When barium sulfide (Ba2S3) (I4_1md) (uniaxial strain ε = +3% along [001]) is calculated with GGA-PBEsol, the a is 5.815 Å, the length of lattice vector c is 16.39 Å, the volumetric mass density is 4.444 g/cm3, the ⟨d_NN⟩ is 2.654 Å, the min. S–1NN distance is 2.103 Å and the first-shell S bond distance (max.) is 3.300 Å. Measurements on unstrained Ba2S3 (I41md) find a = 6.112, c = 15.95 Å (experimental cell quoted from ICSD 70058) and a density of 4.13 g/cm³ (single crystal, X-ray density, X-ray diffraction).
When tetragonal zirconium oxysulfide (uniaxial strain ε = +2% along [110]) is calculated with GGA-PBEsol, the cell volume per atom is 14 Å^3/atom. In the lab, unstrained ZrOS (P213) shows a volume of 15.40 Å³/atom (diffraction).
When tin silicide (SnSi3) (P3m1) (uniaxial strain ε = +1.6% along [11-20]) is calculated with DFT-LDA (remark: without LO-TO splitting), the maximum zone-center phonon frequency (no LO-TO splitting) is 460 cm^-1.
We ran r²SCAN+D3(BJ) on platinum telluride (PtTe) (R-3m) and found that its theoretical band gap is 0.0 eV. As measured, it has a band gap of 0 eV (a metal, no gap).
When iridium platinum germanide (IrPtGe2) (Pmc2_1) is calculated with GGA-PBE, the cell volume per atom is 16 Å^3/atom.
We ran PET-MAD-S 1.6 (machine-learned potential) on TaCu3As2I2 (Cmm2) (external pressure of 3 GPa) and found that its cell volume per atom is 23 Å^3/atom.
We ran GGA-PBEsol on As3N5 (Imm2) and found that its m_e* is 0.23 m_0.
We ran DFT-LDA on chromium tantalum niobium carbide (CrTaNbC3) (I4mm) and found that its E_f is -0.3 eV atom⁻¹.